* Ga<sub>5</sub>NAs<sub>4</sub> (Imm2): r2SCAN length of lattice vector a 3.852 angstrom, unit cell dimension b 19.36 angstrom, unit-cell parameter c 5.375 angstrom, density ρ 5.487 g cm⁻³, average distance from each atom to its closest neighbor 2.259 angstrom
* PdMoTi<sub>2</sub> (P4/mmm): r2SCAN length of lattice vector a 3.166 angstrom, unit-cell parameter c 6.233 angstrom, density ρ 7.922 g cm⁻³, average distance from each atom to its closest neighbor 2.709 angstrom
* CoTeI (Pmmn), at 3 GPa: r2SCAN+rVV10 length of lattice vector a 3.738 angstrom, unit cell dimension b 5.027 angstrom, unit-cell parameter c 7.663 angstrom, density ρ 7.229 g cm⁻³, average distance from each atom to its closest neighbor 2.528 angstrom, minimum first-shell coordination distance d<sub>min</sub> of Co 2.515 angstrom
* ScZrTaO6 (P42nm), -2.4% biaxial strain in the (001) plane: HSE06 length of lattice vector a 4.677 angstrom, unit-cell parameter c 9.656 angstrom, density ρ 6.497 g cm⁻³, average distance from each atom to its closest neighbor 1.991 angstrom, minimum first-shell coordination distance d<sub>min</sub> of Zr 2.046 angstrom, longest center-to-vertex distance in the Zr coordination polyhedron 2.104 angstrom
* ordered In<sub>0.5</sub>Ga<sub>0.25</sub>Al<sub>0.25</sub>As (R3m): r2SCAN length of lattice vector a 4.163 angstrom, unit-cell parameter c 40.90 angstrom, density ρ 5.079 g cm⁻³, average distance from each atom to its closest neighbor 2.501 angstrom
* Nb<sub>2</sub>PdS<sub>6</sub> (C2/m): r2SCAN+rVV10 length of lattice vector a 11.88 angstrom, unit cell dimension b 3.280 angstrom, unit-cell parameter c 9.975 angstrom, density ρ 4.598 g cm⁻³, average distance from each atom to its closest neighbor 2.402 angstrom, conventional unit cell angle β 115.8 deg
* In<sub>2</sub>AgNiPd (P3m1), at 4 GPa: r2SCAN length of lattice vector a 4.320 angstrom, unit-cell parameter c 5.408 angstrom, density ρ 9.547 g cm⁻³, average distance from each atom to its closest neighbor 2.623 angstrom, minimum first-shell coordination distance d<sub>min</sub> of Ag 2.701 angstrom, longest center-to-vertex distance in the Ag coordination polyhedron 2.962 angstrom
* molybdenum dinitride (MoN<sub>2</sub>) (P6<sub>3</sub>/mmc), +2.4% uniaxial strain along [11-20]: r2SCAN length of lattice vector a 2.917 angstrom, unit-cell parameter c 7.700 angstrom, density ρ 7.145 g cm⁻³, average distance from each atom to its closest neighbor 1.615 angstrom, minimum first-shell coordination distance d<sub>min</sub> of N 1.382 angstrom, longest center-to-vertex distance in the N coordination polyhedron 1.382 angstrom
* HfTl<sub>2</sub>Cl<sub>2</sub>Br<sub>4</sub> (C2/m): r2SCAN length of lattice vector a 12.45 angstrom, unit cell dimension b 7.484 angstrom, unit-cell parameter c 7.618 angstrom, density ρ 5.744 g cm⁻³, average distance from each atom to its closest neighbor 2.708 angstrom, conventional unit cell angle β 127.2 deg
* NbZrHfTe<sub>6</sub> (P3m1), -0.8% biaxial strain in the (0001) plane: r2SCAN+rVV10 length of lattice vector a 3.851 angstrom, unit-cell parameter c 20.40 angstrom, density ρ 7.149 g cm⁻³, average distance from each atom to its closest neighbor 2.857 angstrom, minimum first-shell coordination distance d<sub>min</sub> of Zr 2.881 angstrom, longest center-to-vertex distance in the Zr coordination polyhedron 2.883 angstrom
* anhydrous lithium hydroxide (LiOH) (Ama2): HSE06 length of lattice vector a 5.075 angstrom, unit cell dimension b 4.287 angstrom, unit-cell parameter c 4.266 angstrom, density ρ 1.714 g cm⁻³, average distance from each atom to its closest neighbor 1.301 angstrom, average nearest-neighbor distance for oxygen atoms 0.966 angstrom; vs lab value: LiOH (P4/nmm): density 1.46 g/cm³ (293 K)
* Mg2ZnO3 (I4/mmm), at 8 GPa: r2SCAN length of lattice vector a 2.948 angstrom, unit-cell parameter c 12.49 angstrom, density ρ 4.955 g cm⁻³, average distance from each atom to its closest neighbor 2.071 angstrom, minimum first-shell coordination distance d<sub>min</sub> of Mg 2.067 angstrom, longest center-to-vertex distance in the Mg coordination polyhedron 2.085 angstrom
* TlRbCs<sub>2</sub>Cl<sub>4</sub> (I4/mmm), -2% uniaxial strain along [001]: HSE06 length of lattice vector a 6.854 angstrom, unit-cell parameter c 13.38 angstrom, density ρ 3.684 g cm⁻³, average distance from each atom to its closest neighbor 3.328 angstrom, minimum first-shell coordination distance d<sub>min</sub> of Tl 3.275 angstrom, longest center-to-vertex distance in the Tl coordination polyhedron 3.427 angstrom
* InAl4As4Sb (R3m): r2SCAN length of lattice vector a 4.144 angstrom, unit-cell parameter c 50.86 angstrom, density ρ 4.242 g cm⁻³, average distance from each atom to its closest neighbor 2.495 angstrom
* GaAgMgTe<sub>3</sub> (Cm): r2SCAN length of lattice vector a 14.82 angstrom, unit cell dimension b 4.439 angstrom, unit-cell parameter c 6.433 angstrom, density ρ 5.083 g cm⁻³, average distance from each atom to its closest neighbor 2.674 angstrom, conventional unit cell angle β 115.5 deg
* AlTaTiC (P6<sub>3</sub>mc): r2SCAN length of lattice vector a 3.057 angstrom, unit-cell parameter c 13.85 angstrom, density ρ 7.934 g cm⁻³, average distance from each atom to its closest neighbor 2.311 angstrom, smallest separation between any aluminum atom and another atom 2.858 angstrom
* NSe (C2/c), at 2 GPa: r2SCAN+D3(BJ) length of lattice vector a 9.310 angstrom, unit cell dimension b 9.376 angstrom, unit-cell parameter c 6.262 angstrom, density ρ 4.670 g cm⁻³, average distance from each atom to its closest neighbor 1.786 angstrom, minimum first-shell coordination distance d<sub>min</sub> of N 1.784 angstrom; vs lab value: NSe (monoclinic, C2/c) at ambient pressure: density 4.2 g/cm³; NSe (C2/c): a = 9.65, b = 9.73, c = 6.47 Å (on the paper's own axes)
* chalcopyrite copper aluminum sulfide (I-42d): r2SCAN length of lattice vector a 5.295 angstrom, unit-cell parameter c 10.48 angstrom, density ρ 3.497 g cm⁻³, average distance from each atom to its closest neighbor 2.274 angstrom; vs lab value: a = 5.323, c = 10.44 Å (chalcopyrite, 298 K), density 3.45 g/cm³
* wurtzite SiGe (P63mc), -1.2% biaxial strain in the (0001) plane: r2SCAN length of lattice vector a 3.857 angstrom, unit-cell parameter c 6.473 angstrom, density ρ 4.012 g cm⁻³, average distance from each atom to its closest neighbor 2.376 angstrom, minimum first-shell coordination distance d<sub>min</sub> of Ge 2.376 angstrom, longest center-to-vertex distance in the Ge coordination polyhedron 2.408 angstrom
* ordered Si<sub>0.3</sub>Ge<sub>0.7</sub> (R3m), -2% biaxial strain in the (0001) plane: r2SCAN length of lattice vector a 3.880 angstrom, unit-cell parameter c 48.82 angstrom, density ρ 4.638 g cm⁻³, average distance from each atom to its closest neighbor 2.390 angstrom, minimum first-shell coordination distance d<sub>min</sub> of Ge 2.383 angstrom, longest center-to-vertex distance in the Ge coordination polyhedron 2.444 angstrom
* InAlO3 (R3c): r2SCAN length of lattice vector a 5.141 angstrom, unit-cell parameter c 13.33 angstrom, density ρ 6.196 g cm⁻³, average distance from each atom to its closest neighbor 1.929 angstrom
* Ag2Al (P-62m): PBEsol length of lattice vector a 7.652 angstrom, unit-cell parameter c 2.853 angstrom, density ρ 8.357 g cm⁻³, average distance from each atom to its closest neighbor 2.727 angstrom; vs lab value: Ag2Al (Mg type (hP2), P63/mmc): density 8.12 g/cm³
* Cd<sub>2</sub>BaN<sub>2</sub> (P-3m1): HSE06 length of lattice vector a 3.871 angstrom, unit-cell parameter c 6.845 angstrom, density ρ 7.294 g cm⁻³, average distance from each atom to its closest neighbor 2.447 angstrom
* ordered GaP<sub>0.75</sub>Sb<sub>0.25</sub> (P-43m): r2SCAN length of lattice vector a 5.622 angstrom, density ρ 4.612 g cm⁻³, average distance from each atom to its closest neighbor 2.417 angstrom
* VHfGe (P4/nmm): r2SCAN length of lattice vector a 3.683 angstrom, unit-cell parameter c 7.254 angstrom, density ρ 10.20 g cm⁻³, average distance from each atom to its closest neighbor 2.629 angstrom, mean separation ⟨d⟩ between hafnium and its 5 closest neighbors 2.749 angstrom
* Ag5Pd (R32): r2SCAN length of lattice vector a 4.976 angstrom, unit-cell parameter c 14.14 angstrom, density ρ 10.61 g cm⁻³, average distance from each atom to its closest neighbor 2.867 angstrom
* B<sub>5</sub>N<sub>4</sub>P (I-4), +1.6% uniaxial strain along [001]: r2SCAN length of lattice vector a 6.032 angstrom, unit-cell parameter c 3.884 angstrom, density ρ 3.315 g cm⁻³, average distance from each atom to its closest neighbor 1.622 angstrom, minimum first-shell coordination distance d<sub>min</sub> of B 1.593 angstrom, longest center-to-vertex distance in the B coordination polyhedron 1.845 angstrom
* RhVNb<sub>2</sub> (P4/mmm), +1.5% biaxial strain in the (001) plane: r2SCAN length of lattice vector a 3.203 angstrom, unit-cell parameter c 6.226 angstrom, density ρ 8.830 g cm⁻³, average distance from each atom to its closest neighbor 2.735 angstrom, minimum first-shell coordination distance d<sub>min</sub> of V 2.722 angstrom, longest center-to-vertex distance in the V coordination polyhedron 2.722 angstrom
* beta-aluminium titanate (Cmcm): r2SCAN length of lattice vector a 3.592 angstrom, unit cell dimension b 9.347 angstrom, unit-cell parameter c 9.671 angstrom, density ρ 3.720 g cm⁻³, average distance from each atom to its closest neighbor 1.849 angstrom, mean separation ⟨d⟩ between titanium and its 6 closest neighbors 1.973 angstrom; vs lab value: a = 3.593, b = 9.431, c = 9.637 Å (orthorhombic pseudobrookite type, powder, 300 K, Cmcm setting, time-of-flight neutron diffraction, on the paper's own axes), density 3770 kg/m³ (tialite)
* BiAlO3 (P4mm): HSE06 length of lattice vector a 3.613 angstrom, unit-cell parameter c 4.516 angstrom, density ρ 8.000 g cm⁻³, average distance from each atom to its closest neighbor 1.922 angstrom, minimum first-shell coordination distance d<sub>min</sub> of Al 1.765 angstrom, longest center-to-vertex distance in the Al coordination polyhedron 1.883 angstrom; vs lab value: BiAlO3 (perovskite, R3c): density 8.201 g/cm³ (from unit-cell volume)
* α-copper indium selenide: r2SCAN length of lattice vector a 5.803 angstrom, unit-cell parameter c 11.67 angstrom, density ρ 5.683 g cm⁻³, average distance from each atom to its closest neighbor 2.472 angstrom; vs lab value: a = 5.789, c = 11.612 Å (chalcopyrite, 298 K), density 5.77 g/cm³ (chalcopyrite)
* SnRuSc<sub>2</sub> (P4/mmm): PBEsol length of lattice vector a 3.192 angstrom, unit-cell parameter c 7.543 angstrom, density ρ 6.693 g cm⁻³, average distance from each atom to its closest neighbor 2.842 angstrom